Benchmark for LiAlSi2O6 (C2/c)

Volume
- calculated, SevenNet-l3i5 (machine-learned potential): 10.06 Å³/atom
- calculated, HSE06: 9.76 Å³/atom
- calculated, PBEsol: 9.8 Å³/atom
- calculated, LAK: 9.8 Å³/atom
- calculated, PBE0: 9.75 Å³/atom
- calculated, r2SCAN0: 9.57 Å³/atom
- calculated, HSEsol: 9.57 Å³/atom
- calculated, RPBE: 10.36 Å³/atom
- calculated, r²SCAN: 9.74 Å³/atom
- calculated, HSE06+D3: 9.52 Å³/atom
- calculated, B3LYP: 9.94 Å³/atom
- calculated, LDA: 9.5 Å³/atom
- calculated, BEEF-vdW: 10.06 Å³/atom
- calculated, PBE: 10.07 Å³/atom
- measured: 9.73 Å³/atom (293 K, diffraction)
- measured: 9.71 Å³/atom (54 K, diffraction)